We ran BEEF-vdW on C8H6N2O2Te4 [P-1] (at 1.5 GPa) and found that its V/N is 14.2 Å^3/atom.

When Be₅Fe [F4̄3m] (uniaxially strained by +1.5% along [001]) is calculated with PBEsol, the V/N is 8.2 Å^3/atom.

We ran rev-vdW-DF2 on GeBi₂Te₄ [R3̄m] (ordered R3̄m structure with 20% unlike-atom pairs) and found that its V/N is 32.6 Å^3/atom.

When RhPdNi2Ge2 [P4mm] is calculated with PBEsol, the V/N is 13.0 Å^3/atom.

We ran r²SCAN on Ba₆SnO₈ [Fm3̄m] (-1.5% isotropic strain within the (001) plane) and found that its V/N is 20.5 Å^3/atom.

When ScBiIn2O6 [P-6m2] is calculated with r²SCAN, the V/N is 14.1 Å^3/atom.

We ran PBEsol on TiNb₂WCo₂ [I4mm] and found that its V/N is 14.4 Å^3/atom.

We ran WC on AgCo [P4/mmm] and found that its V/N is 13.8 Å^3/atom.

We ran r²SCAN on Nb₅Ir [Cmmm] (external pressure of 4 GPa) and found that its V/N is 16.9 Å^3/atom.

We ran rVV10 on B3N2As [R32] and found that its V/N is 13.4 Å^3/atom.

We ran SevenNet-0 (machine-learned potential) on Mn₂PtNi₆ [C2/m] and found that its V/N is 11.8 Å^3/atom.

When VPd7 [I4/mmm] (+3% biaxial strain in the (110) plane) is calculated with MEAM (force field), the V/N is 15.1 Å^3/atom.

We ran LDA on Cs₂K₃AuO₂Te [P4̄m2] and found that its V/N is 31.2 Å^3/atom.

We ran PBEsol on ZrPd₅In [P4/mmm] and found that its V/N is 17.0 Å^3/atom.

When LaPt₄CuGa₂ [C2/m] (+0.75% isotropic strain within the (001) plane) is calculated with SevenNet-l3i5 (machine-learned potential), the V/N is 17.7 Å^3/atom.

When Li2CaAg2Sb2 [R-3m] is calculated with PET-OMAD-S (machine-learned potential), the V/N is 21.0 Å^3/atom.

When CuAu-ordered CuInS2 [P-4m2] is calculated with PBEsol, the V/N is 20.8 Å^3/atom. Experiment gives CuInS2 (I-42d) a volume of 21.04 Å³/atom (diffraction).

When Nb2MoO8 [Cmm2] (at 7.5 GPa) is calculated with PBEsol, the V/N is 13.3 Å^3/atom.

When ZrRuCoGa [P4/nmm] is calculated with MACE-MPA-0 (machine-learned potential), the V/N is 14.8 Å^3/atom.

When CoPt₂Ni₉ [P4/mmm] (uniaxially strained by -0.8% along [100]) is calculated with PBEsol, the V/N is 11.2 Å^3/atom.

When CoAgCuAl [Pmmm] is calculated with OFR2, the V/N is 12.8 Å^3/atom.

When Na₂YLaO₄ [P2/m] is calculated with OFR2, the V/N is 14.6 Å^3/atom.

When PtPdCu₃ [Imm2] is calculated with MACE-MPA-0 (machine-learned potential), the V/N is 13.5 Å^3/atom.

When FeCoPd₆ [P4/mmm] (external pressure of 7.5 GPa) is calculated with EAM (force field), the V/N is 13.5 Å^3/atom.